Simulation summary

Measurements on SiS2 (Ibam) find a = 5.564 Å (structure determination, on the paper's own axes). Within DFT-HSE06, orthorhombic silicon disulfide is found to have a lattice parameter a of 6.285 Å, a lattice parameter b of 10.923 Å and a unit-cell edge length c of 5.562 Å.
In the lab, EuBiW2O9 (Pnma) shows a = 32.295, b = 5.652, c = 3.985 Å (293 K, diffraction, on the paper's own axes). EuBiW2O9 (space group Pnma) was studied in PBE0, where its lattice parameter a equals 32.431 Å, its lattice parameter b equals 5.664 Å and its unit-cell edge length c equals 3.992 Å.
Experimentally, Cu2NiSn (Fm-3m) has a = 5.958 Å (Cu2MnAl type). Within DFT-r2SCAN, Cu2NiSn (space group Fm-3m) is found to have a lattice parameter a of 5.998 Å.
Experiment gives Rb3Ti3O(PO4)3(P2O7) (Pca21) a = 18.297, b = 6.304, c = 14.794 Å (orthorhombic, single crystal, 296.15 K, single-crystal XRD, on the paper's own axes). Within DFT-r2SCAN, Rb3Ti3O(PO4)3(P2O7) (space group Pca2_1) is found to have a lattice parameter a of 18.356 Å, a lattice parameter b of 6.314 Å and a unit-cell edge length c of 14.840 Å.